Calculated properties

We ran PBE on tetragonal ordered HfGe0.5Si0.5O4 (space group I-4) and found that its theoretical smallest direct gap is 4.555 eV.
We ran PBE+D3(BJ) on orthorhombic Nb2MoReS8 (space group Pmm2) (uniaxial ε_[100] = +1.6%, ε_⊥ = 0) and found that its mean distance to the nearest neighbour is 2.410 Å, its shortest distance from Nb to its first shell of neighbours is 2.444 Å and its longest distance from Nb to its first shell of neighbours is 2.460 Å.
When tetragonal YIn2AlN4 (space group I4/mmm) (under 4 GPa pressure) is calculated with LDA, the theoretical band gap is 0.26 eV.
We ran r²SCAN+SOC on Ga3Al2Sb4As (space group R3m) (remark: doubtful) and found that its density of states within about 0.2 eV of the Fermi level is 0.018 states/eV per atom.
When triclinic ordered Mg2ZrSn0.5Si0.5N4 (space group P1) is calculated with PBE, the hole mass (harmonic mean over directions) is 2.259 m_e.
When hexagonal V2W3N5 (space group P-6m2) (uniaxially strained by -1.2% along [0001]) is calculated with PBE, the volume is 9.7 Å³ per atom.
When trigonal ordered In0.25Ga0.75Te0.375Se0.625 (space group P3m1) is calculated with HSE06@PBE, the theoretical band gap is 1.06 eV.
When orthorhombic InGaNSb (space group Pmm2) is calculated with MACE-MPA-0 (machine-learned potential) (remark: doubtful: it relaxed to a cell whose proportions differ from the given one's by over 8%), the lowest optical phonon at the zone centre (negative if imaginary) is 68.75 cm⁻¹.
We ran GW (G₀W₀@PBE) on YSeH (space group P-6m2) (+2.4% uniaxial strain along [11-20], other dimensions held) and found that its theoretical band gap is 2.27 eV.
We ran PBE+D3(BJ) on rhombohedral TaSTe (space group R3m) (cell parameters taken from ReSTe) and found that its density of states within about 0.2 eV of the Fermi level is 1.228 states/eV per atom and its mean Fermi velocity is 2.067 10⁵ m/s.
We ran r2SCAN on rhombohedral SrAl2B2Se7 (space group R32) and found that its mean electron mass is 0.79 electron masses.
We ran r2SCAN on B3 ZnO (remark: doubtful: it includes the strain energy of another functional's geometry) and found that its energy relative to the wurtzite structure is 8.26 meV/atom.
When BaSrTi2O6 (space group Fm-3m) (+0.75% uniaxial strain along [111]) is calculated with PBEsol, the energy relative to the unstrained cell is 0.605 meV/atom and the uniaxial stress, positive in tension is 2.216 GPa.
When monoclinic Cd2As3I (space group C2/c) ((001) biaxial strain, ε = +4.5%) is calculated with PET-OMat-S (machine-learned potential), the volume is 30.0 Å³ per atom. Measurements on unstrained Cd2As3I (C2/c) find a volume of 26.35 Å³/atom (diffraction).
We ran MACE-MPA-0 (machine-learned potential) on rhombohedral LaYLu2O6 (space group R32) (remark: without LO-TO splitting) and found that its top optical phonon is 635 cm⁻¹.
We ran PBE on tetragonal ordered Na0.5Li0.5BO2 (space group I-4) (I-4 ordered phase, 33% dissimilar pairs) and found that its energy of formation is -2.26 eV per atom.
We ran PBE on orthorhombic Sc2RuFeO6 (space group Pmm2) (remark: doubtful) and found that its volume is 12.9 Å³ per atom.
We ran PBEsol+D3 on monoclinic ordered Ga1.5Al0.5O3 (space group Cm) (uniaxially strained by +0.8% along [010]) (remark: doubtful) and found that its hole mass (harmonic mean over directions) is 3.572 m_e.
We ran CHGNet 0.3.0 (machine-learned potential) on GeFe2O4 (space group Fd-3m) (-1.6% uniaxial strain along [111]) and found that its volume is 11.0 Å³ per atom. Experimentally, unstrained GeFe2O4 (Fd-3m) has a volume of 10.63 Å³/atom (diffraction).
When α-CaF2 ((001) biaxial strain, ε = +1%) is calculated with PBE (remark: without LO-TO splitting), the top optical phonon is 309 cm⁻¹. Experimentally, unstrained CaF2 (fluorite, Fm-3m) has a highest zone-centre phonon of 320 cm⁻¹ (Raman spectroscopy).
When trigonal Pt9Al2Ge (space group P-3m1) is calculated with SevenNet-l3i5 (machine-learned potential), the shear modulus (Hill average) is 62.03 GPa, the Young's modulus (Hill average) is 169.7 GPa, the elastic constant C11 is 306.8 GPa, the elastic constant C12 is 173.0 GPa, the elastic constant C13 is 165.8 GPa and the elastic constant C33 is 304.3 GPa.
We ran PBE+D3 on MgTe (space group Fm-3m) (started as P3221) and found that its bulk modulus is 50 GPa.
When half-Heusler YbNiSb ((001) biaxial strain, ε = +1.2%) is calculated with SevenNet-l3i5 (machine-learned potential), the energy relative to the unstrained cell is 2.724 meV/atom and the mean in-plane stress, positive in tension is 1.662 GPa.
When tetragonal ordered Hf0.25Zr0.25Ti0.5O2 (space group I-4) (cell parameters taken from HfZrGe2O8) is calculated with PBE, the mean distance to the nearest neighbour is 1.891 Å and the mean distance from the Ti site to its 4 nearest neighbours is 1.846 Å.
We ran MS2 on a two-dimensional crystal of ordered In0.5Ga0.5S (cell parameters taken from InGaSe2) (remark: doubtful) and found that its electron affinity is 4.88 eV.
When AsCl5 (space group P21/c) is calculated with PBE+D3(BJ) (remark: doubtful), the volume is 29.8 Å³ per atom.
We ran LDA on cubic HfSe2 (space group Pa-3) (remark: doubtful: it includes the strain energy of another functional's geometry) and found that its energy relative to the octahedral (1T) structure is 293.8 meV/atom.
We ran GW (G₀W₀@PBEsol) on zinc-blende SiGe (space group F-43m) (at 4 GPa) and found that its theoretical band gap is 0.91 eV. In the lab, Si0.5Ge0.5 (alloy, amorphous) shows an optical gap of 1.45 eV (film, hydrogenated a-Si,Ge:H, about 50 at.% Ge, glow discharge, Tauc plot).
We ran rev-vdW-DF2 on Pb2Si3C4Ge (space group P3m1) and found that its density of states within about 0.2 eV of the Fermi level is 0.155 states/eV per atom.
We ran HSEsol on cubic ZrSiO4 (space group F-43m) and found that its theoretical band gap is 6.50 eV. Measurements on ZrSiO4 (I41/amd) find a band gap of 7.1 eV (estimate from synchrotron-excited luminescence spectra).
When a two-dimensional crystal of VZrSe4 is calculated with PBE, the lattice constant a is 3.595 Å, the lattice constant b is 6.237 Å, the mean distance to the nearest neighbour is 2.575 Å, the height between the outermost atoms is 3.246 Å, the shortest distance from V to its first shell of neighbours is 2.547 Å and the longest distance from V to its first shell of neighbours is 2.568 Å.
When Ge3C (space group P3m1) is calculated with LAK, the energy of formation is 0.58 eV per atom.